First-principles data

Within GW (G0W0 from PBE), α-calcium fluoride ((001) in-plane biaxial strain of -0.5%) is found to have a computed band gap of 10.62 eV. Experimentally, unstrained CaF2 (Fm-3m) has an optical gap of 11.11 eV (single crystal, synchrotron normal-incidence reflectance).